{"compound": "rutile NbO2", "space_group": "P42/mnm", "expt.": "formation enthalpy = -797 kJ/mol, or -2.75 eV/atom (rutile type)", "method": "r2SCAN", "ΔH_f [eV per atom]": -2.74}
{"compound": "KSbP2S6", "space_group": "P212121", "expt.": "KSbP2S6 (P21): optical gap = 2.9 eV (give or take 0.1, at room temperature, by diffuse reflectance, on a powder)", "method": "HSE06", "computed bandgap [eV]": 3.23}
{"compound": "intermetallic LuY3ZrIn3", "space_group": "P-31m", "method": "r2SCAN", "ΔH_f [eV per atom]": -0.48}
{"compound": "AlSiP3", "space_group": "Pnma", "method": "r2SCAN", "net spin moment [Bohr magnetons per atom]": 0.00}
{"compound": "Na4SnSb3 (sodium tin antimonide)", "space_group": "Pmm2", "method": "r²SCAN+rVV10", "ρ [g/cm3]": 4.61, "energy relative to competing phases [meV per atom]": 42, "crystal binding energy relative to isolated atoms [eV per atom]": 2.44, "total DOS at the Fermi energy [per eV per atom]": 0.16}
{"compound": "NaTlAg2Cl4", "space_group": "Pmmm", "method": "r2SCAN", "V/N [Å3/atom]": 24.3}
{"compound": "LiZnNb3O9 (lithium zinc niobium oxide)", "space_group": "Cc", "method": "at 0 K, r²SCAN", "largest clamped electro-optic coefficient [pm/V]": 32.27, "clamped n³r along the optimal direction [pm/V]": 379.4, "highest ratio of constant-strain n³r to relative permittivity along the field [pm/V]": 10.49}
{"compound": "MgIn2Se4 (magnesium indium selenide)", "space_group": "Fd-3m", "method": "r²SCAN+rVV10", "static ε_r": 12.6}
{"compound": "AlTeBr3Cl4", "space_group": "P213", "method": "r²SCAN+D4", "V/N [Å3/atom]": 34.1}
{"compound": "PbICl", "space_group": "Pnma", "system": "temperature: 300, bands: hse06, carriers: holes, doping: 19", "method": "strained cells' levels (r²SCAN, without spin-orbit coupling)", "hole deformation potential [eV]": 1.0}
{"compound": "AgP6I", "space_group": "P-1", "method": "r²SCAN, averaged at 300 K", "average hole effective mass [m_0]": 0.64}
{"compound": "KTi3O5N", "space_group": "Cmcm", "method": "r²SCAN+rVV10", "ΔH_f [eV per atom]": -2.93}